At the r²SCAN level, Co3RuNi4Si4 in P-1 ((100) in-plane biaxial strain of +2%) shows a V/N of 11.1 Å³ per atom. At the PET-OMAD-S (machine-learned potential) level, InAl3BN5 in R3m shows a V/N of 10.5 Å³ per atom. According to PBEsol, BaIn in Pm-3m has a V/N of 36.5 Å³ per atom. According to r²SCAN, MgZrPt4Ga2 in Amm2 ((001) in-plane biaxial strain of +2%) has a V/N of 16.7 Å³ per atom. According to SevenNet-0 (machine-learned potential), Hf2TiSiO8 in Cmm2 ((001) in-plane biaxial strain of -1%) has a V/N of 10.9 Å³ per atom. According to PBEsol+D3, LaAgPb2Al in I-4m2 has a V/N of 24.9 Å³ per atom. At the r2SCAN+D3(BJ) level, ordered GaTe0.25Se0.25S0.5 in P1 shows a V/N of 24.7 Å³ per atom. At the r²SCAN level, MnAl2Ge in Cmcm (spins ferromagnetic) (remark: doubtful) shows a V/N of 14.6 Å³ per atom. At the MACE-MPA-0 (machine-learned potential) level, CrRhPtPd in P4mm (+1.5% biaxial strain in the (100) plane) shows a V/N of 14.7 Å³ per atom. At the r²SCAN level, Ti2TaC in P63/mmc shows a V/N of 14.3 Å³ per atom. According to MACE-MPA-0 (machine-learned potential), TiMoMn4 in F-43m ((001) in-plane biaxial strain of -0.8%) has a V/N of 12.6 Å³ per atom. According to r²SCAN, RaCr2Bi2 in I4/mmm (at 1.5 gigapascals) has a V/N of 29.2 Å³ per atom. According to PBEsol, ZrCo3 in Pm-3m has a V/N of 12.5 Å³ per atom. At the PBEsol level, V2CoPd9 in P4/mmm shows a V/N of 14.0 Å³ per atom. According to PET-OMat-S (machine-learned potential), SrMn2F6 in P-31m has a V/N of 15.9 Å³ per atom. At the r²SCAN level, Pd3Al in Pm-3m shows a V/N of 14.5 Å³ per atom. At the HSE06+D3(BJ) level, C7H3F2As in P2_1/m shows a V/N of 13.4 Å³ per atom. According to PBEsol, ordered Sr2AsCl0.5Br0.5 in P-1 (ordered P2/m structure) (remark: doubtful: it relaxed to a cell whose proportions differ from the given one's by over 8%) has a V/N of 31.2 Å³ per atom. At the PET-OMat-S (machine-learned potential) level, Ti2NbWC3 in Cm shows a V/N of 11.8 Å³ per atom. According to PET-MAD-S 1.6 (machine-learned potential), BaAg2AlS4 in I-42m has a V/N of 22.9 Å³ per atom. At the LDA level, Tl2LiMnH6 in P-3m1 (at 2 gigapascals) shows a V/N of 10.1 Å³ per atom. According to LDA, NaCl-type tin arsenide has a V/N of 22.8 Å³ per atom. At the PET-MAD-S 1.6 (machine-learned potential) level, Ga4AsBi3 in R3m shows a V/N of 29.7 Å³ per atom. According to HSE06, chalcopyrite magnesium silicon arsenide has a V/N of 23.3 Å³ per atom. According to r²SCAN, Hf2V6SiGe3 in C2 has a V/N of 15.1 Å³ per atom. According to PET-OMat-S (machine-learned potential), Cs2PtBi2 in Cmcm has a V/N of 43.7 Å³ per atom. According to vdW-DF3-opt1, Kr (krypton) in Im-3m has a V/N of 43.0 Å³ per atom. At the PBEsol level, PtGe3SSe3 in Cm shows a V/N of 22.1 Å³ per atom. At the PET-MAD-S 1.6 (machine-learned potential) level, MgAu2SiS2Se2 in C2 shows a V/N of 23.6 Å³ per atom. According to r²SCAN, Ta2Ir5RuAl4 in I4/mmm has a V/N of 14.2 Å³ per atom. According to BEEF-vdW, diyttrium carbide electride ((10-10) in-plane biaxial strain of -1.5%) has a V/N of 22.4 Å³ per atom. In experiments on unstrained Y2C (R-3m), the volume is 22.71 Å³/atom (diffraction). According to r²SCAN, scheelite-type lutetium orthovanadate (ε_[100] = +2.4%, uniaxial) has a V/N of 11.5 Å³ per atom. Experiment gives unstrained LuVO4 (I41/amd) a volume of 12.80 Å³/atom (298 K, diffraction).